Hf2Nb3 in Fmmm, +1.5% biaxial strain in the (100) plane, other dimensions held by MS2 => computed band gap 0.00 eV
NiCo3Si8 in Pm-3m, +2.4% uniaxial deformation along [001], cell otherwise fixed by DFT (PBE) => computed band gap 0.00 eV
TiZr2HfO8 in C222, [010], [100] shear strain component = +4.5% by HSE06 hybrid DFT => computed band gap 4.63 eV
Al4PAs2Sb in Cm by DFT (PBEsol) => computed band gap 0.79 eV
Ni2FeMn in Imm2, -0.5% biaxial strain parallel to (100) by DFT (PBEsol) => computed band gap 0.00 eV
TiGeO4 in Cmmm, +1.6% (001) biaxial strain, out-of-plane dimension fixed by GW (G0W0@PBE) => computed band gap 2.70 eV
In2Ga2P3Bi in Cm by PBE+D3 => computed band gap 0.00 eV
Ba2TiSnO6 in P4/mmm, -1.2% uniaxial strain along [001] by r2SCAN meta-GGA => computed band gap 2.26 eV
Ti5SiN8 in F-43m by r2SCAN meta-GGA => computed band gap 0.73 eV
Sb2SSeI2 in Pmn2_1 by PBEsol+D3(BJ) (remark: doubtful: the k-points may have missed a band edge, or a crossing of bands) => computed band gap 1.35 eV
MoHfCaO6 in F-43m by DFT (PBEsol) => computed band gap 1.34 eV
Ti3HfO8 in Cm, [001], [010] shear strain component = +3.6% by HSE06 hybrid DFT => computed band gap 4.47 eV
Mo3Zr3Si2 in R32, +2% (0001) biaxial strain, out-of-plane dimension fixed by DFT (PBEsol) => computed band gap 0.00 eV
NbSeSI2, freestanding sheet by DFT (PBE) => computed band gap 1.37 eV
WMoTe4, freestanding sheet, under an in-plane biaxial strain of -0.75% by HSE06@PBE => computed band gap 1.68 eV
TiRuLa2O6 in Fm-3m, under an applied pressure of 10 GPa by DFT (PBE) => computed band gap 0.00 eV
2H-WSSe by PBE0@PBE => computed band gap 1.89 eV; vs experimental value: WSSe (P3m1): optical gap 1.84 eV (film, 1 layer, photoluminescence band centre)
MoWSTe3 in P3m1, +1% biaxial strain parallel to (0001) by PBEsol0 (remark: doubtful: the step to a band edge, which was taken from another method's bands, may not hold here) => computed band gap 1.10 eV
CdZnTe2 in P-4m2, -3% biaxial strain in the (001) plane by HSE06@PBE => computed band gap 1.46 eV
NbVSe4 in P2_1/c, spins antiparallel between neighbouring (001) planes by HSEsol => computed band gap 0.00 eV
GaFe2O4 in Imma, -1% biaxial strain parallel to (100) by WC => computed band gap 0.00 eV
diamond (carbon) by DFT (PBE) => computed band gap 4.54 eV; vs experimental value: band gap 5.5 eV (diamond, 298 K)
AlGa5N6 in Cm by HSE06@PBE => computed band gap 3.30 eV
cubic caesium silver bismuth chloride by HSE06@PBE => computed band gap 2.87 eV; vs experimental value: band gap 2.77 eV (elpasolite (double perovskite), powder, indirect)